We ran PBE on SnSi5Ge5C (space group Pm) and found that its D(E) averaged from about 0.4 eV below to about 0.4 eV above E_F is 0.115 states/eV per atom.
When Hg₃Sb₂S₂Cl₈ (space group C2/m, No. 12) is calculated with r2SCAN+D3(BJ), the bulk elastic modulus is 25 GPa.
We ran PET-OMAD-S (machine-learned potential) on TiTa4VC4 (space group C2/m) and found that its enthalpy of formation is -0.70 eV per atom.
When a nanosheet of epsilon-MoO₃ (2L) is calculated with HSEsol, the theoretical min. direct gap is 4.124 eV. Measurements on MoO3 (orthorhombic alpha-MoO3, Pnma) find a smallest direct gap of 3.2 eV (nanostructure, diffuse reflectance spectroscopy).
When Zr₄Ca₃BaO₁₂ (space group P4̄2m, No. 111) is calculated with HSE03 (remark: doubtful: it includes the strain energy of another functional's geometry), the E_mix (ref. BaZrO₃ and CaZrO₃, both I4/mcm) is 15.20 meV atom⁻¹.
When GeSc₂Te₃S (space group Imm2, No. 44) is calculated with MACE-MPA-0 (machine-learned potential), the max. Γ phonon freq. (computed cell) is 286.8 1/cm.
When ordered GeTe₀.₅Se₀.₅ (space group R3m, No. 160) is calculated with HSE06, the theoretical energy band gap is 0.62 eV.
We ran r2SCAN on Zn₂CdO₃ (space group R3, No. 146) and found that its lattice parameter a is 5.817 Å and its cell length c is 16.29 Å.